Simulation summary

According to PBEsol on HSE06 bands + SOC, YRhTe (space group F-43m) ((111) in-plane biaxial strain of -1.6%) has an electron mobility (directional average, 300 K) of 415.4 cm2/V·s, an electron mobility at 300 K averaged over directions in the strained plane of 242.9 cm2/V·s, an electron drift mobility at 300 K, perpendicular to the strain plane of 760.4 cm2/V·s, an isotropically averaged hole mobility (T = 300 K) of 1040 cm2/V·s, a mean in-plane hole mobility at 300 K (plane of strain) of 1245 cm2/V·s and a hole mobility perpendicular to the strained plane at 300 K of 628.6 cm2/V·s.
At the PBEsol on HSE06 bands + SOC level, ordered Sc0.75Al0.25N (space group Cmmm) (remark: doubtful) shows an electron mobility (directional average, 300 K) of 698.3 cm2/V·s, an electron mobility at 300 K averaged over directions in the strained plane of 585.4 cm2/V·s, an electron drift mobility at 300 K, perpendicular to the strain plane of 924.0 cm2/V·s, an isotropically averaged hole mobility (T = 300 K) of 375.4 cm2/V·s, a mean in-plane hole mobility at 300 K (plane of strain) of 388.9 cm2/V·s and a hole mobility perpendicular to the strained plane at 300 K of 348.4 cm2/V·s.
At the HISS level, RhZr2 (space group I4/mcm) shows a near-Fermi-level density of states (DOS, window half-width ≈ 0.2 eV) of 0.814 states/eV per atom.
According to LAK, CaCd2O3 (space group P-3m1) has an E_f of -2.02 eV atom⁻¹.
According to LDA, TiMnRhSn (space group F-43m) has a lowest zone-center optical phonon frequency (negative if imaginary) of 214.1 cm-1.
According to OFR2, tetragonal GeO2 ((110) in-plane biaxial strain of -2.25%) has a volume per atom of 9.1 Å3/atom. In the lab, unstrained GeO2 (P42/mnm) shows a volume of 9.20 Å³/atom (diffraction).
According to HSE06, ordered Mg0.4Zn0.6Se0.6Te0.4 (space group Cm) has a computed Eg of 2.36 eV.
According to PBEsol+U, EuAg3Ga (space group I4mm) has a near-Fermi-level density of states (DOS, window half-width ≈ 0.2 eV) of 0.464 states/eV per atom, a spin polarization P close to the Fermi level of 13.46 % and a highest spin magnetic moment among all atomic sites of 6.752 μ_B.
At the SCAN level, Al3As2Sb (space group P3m1) (at 4 GPa) shows a computed Eg^dir of 0.826 eV.
According to HSE06, B20 RuSi (-0.5% uniaxial deformation along [110]) has a theoretical density of 8.369 g/cm3, an average nearest-neighbour interatomic distance of 2.361 Å, a distance from silicon to the closest atom in its first coordination shell of 2.358 Å, a maximum first-shell Si–neighbour separation r_max of 2.916 Å and a mean transverse normal strain of 0.133 %. In the lab, unstrained RuSi (FeSi type, P213) shows a density of 8.25 g/cm³.
At the HSE06 level, Mn2CoSn (space group F-43m) ((111) in-plane biaxial strain of -1%) (remark: doubtful: the run may have ended in a false, metastable or unconverged electronic or spin state) shows a magnetic moment of 2.26 Bohr magnetons per atom. In the lab, unstrained Mn2CoSn (F-43m) shows a saturation moment per atom of 0.745 μB (polycrystal, 5 K, SQUID).
According to LDA, Cd2Ni3Si (space group R-3m) has an E_f of -0.28 eV atom⁻¹.